First-principles data

SnHfPb2O6 in I4mm, no. 107 by AM05 => theoretical direct band gap 2.647 eV
zinc-blende AlP in F-43m, +1.5% shear strain between [110] and [001] by PBE0 => theoretical direct band gap 5.029 eV; vs experiment: unstrained AlP (F-43m): smallest direct gap = 3.62 eV (experimental value from Madelung's handbook)
PbCsBr3 in Amm2, no. 38, ε_[010] = -1.2%, uniaxial by r2SCAN+rVV10 => theoretical direct band gap 2.071 eV
Sn5MgO6 in Cm, no. 8 by HSE06@PBE => theoretical direct band gap 1.884 eV
InGaO3 in P63/mmc, no. 194 by GW (G0W0@PBE) => theoretical direct band gap 2.727 eV; vs experiment: InGaO3 (β-Ga2O3 type, C2/m): band gap = 3.3 eV (approximate)
AlScLa2O6 in P-6m2, no. 187, at the lattice parameters of Y2ScAlO6 by HSE06 => theoretical direct band gap 5.106 eV
AlAgO2 in Pna21, no. 33, (010) plane strained biaxially by +1.2% by HSE06@PBE => theoretical direct band gap 2.542 eV
TaVO5 in Pmn21 by HSE06 => theoretical direct band gap 3.279 eV
Cs2PbSnI6 in P4/mmm by HSE06@PBE => theoretical direct band gap 1.326 eV; vs experiment: Cs2PbSnI6 (alloy, Pnma): band gap = 1.35 eV (film, optical absorption onset)
zinc-blende GaN, under 4 GPa by GW (G0W0@PBE) => theoretical direct band gap 2.913 eV; vs experiment: GaN (zincblende, F-43m) at ambient pressure: band gap = 3.28 eV (0 K)
TiSnPb2O6 in Pmm2, no. 25 by GW (G0W0@PBEsol) => theoretical direct band gap 3.290 eV
GaAl2P3 in Cc, no. 9, (001) plane strained biaxially by -1.5% by PBEsol => theoretical direct band gap 1.786 eV
cubic double perovskite AlSr2SbO6 by PBE+D3 => theoretical direct band gap 1.610 eV
AlGa2In3N6 in Cm, no. 8, +3.6% shear deformation between [001] and [010] by HSE06@PBE => theoretical direct band gap 1.508 eV
Al2YScO6 in R3, no. 146 by PBE => theoretical direct band gap 4.795 eV
C in Fd-3m, no. 227 by GW (G0W0@PBE) => theoretical direct band gap 7.360 eV; vs experiment: smallest direct gap = 7.4 eV (diamond, single crystal, 300 K, type IIa, optical)
Cd2AsI, ultrathin sheet, at the lattice parameters of Cd2AsBr by HSE06 => theoretical direct band gap 0.978 eV
ordered In0.5Ga0.5N in P-4m2, no. 115 by GW (G0W0@PBE) => theoretical direct band gap 0.699 eV; vs experiment: In0.5Ga0.5N (alloy, wurtzite, P63mc): band gap = 1.75 eV (film, 295 K, optical absorption)
rock-salt LiH, (001) plane strained biaxially by -1% by HSE06@PBE => theoretical direct band gap 3.910 eV
SnGeSeTe in Pmn21, no. 31 by GW (G0W0@PBE) => theoretical direct band gap 0.776 eV
ordered Hf0.5Ti0.5O2 in I-4m2, no. 119, under 5 GPa by PBE => theoretical direct band gap 2.530 eV
PbCsHBr2 in P4/mmm, no. 123 by PBE0 => theoretical direct band gap 1.188 eV
tetragonal zircon BiVO4 in I41/amd by HSE06 => theoretical direct band gap 3.674 eV
Sn2Ge2SSe2Te in Pm, no. 6, under 3 GPa by HSE06@PBE (remark: doubtful: the step to a band edge, which was taken from another method's bands, may not hold here) => theoretical direct band gap 0.608 eV
ordered Sc0.5In0.5N in P4/mmm, no. 123, ε_[001] = +2%, uniaxial by HSE03 => theoretical direct band gap 1.847 eV
AlGaIn4Sb6 in P3m1, no. 156 by PBE0 => theoretical direct band gap 0.745 eV
SnZrS2Se2 in P3m1, no. 156, ε_[1-100] = -2%, uniaxial by HSE06@PBE => theoretical direct band gap 1.947 eV
Na2SiO3 in Cmc21, +1% biaxial strain in the (010) plane by HSE06@PBE => theoretical direct band gap 5.931 eV
WO3 in Cmcm, no. 63, (010) plane strained biaxially by +0.8% by HSE06@PBE => theoretical direct band gap 2.945 eV; vs experiment: unstrained WO3 (P21/c): smallest direct gap = 3.5 eV (direct optical gap, photoelectrochemical)
Ge2HfN4 in Pm, no. 6 by PBEsol => theoretical direct band gap 1.671 eV
cubic AlAs, ε_[001] = +1.5%, uniaxial by PBE => theoretical direct band gap 1.656 eV; vs experiment: unstrained AlAs (cubic, F-43m): smallest direct gap = 2.95 eV
Ti2SrBaO6 in Amm2, no. 38 by PBEsol => theoretical direct band gap 2.255 eV; vs experiment: Ti2SrBaO6 (alloy, Pm-3m): smallest direct gap = 3.96 eV (film, optical transmittance)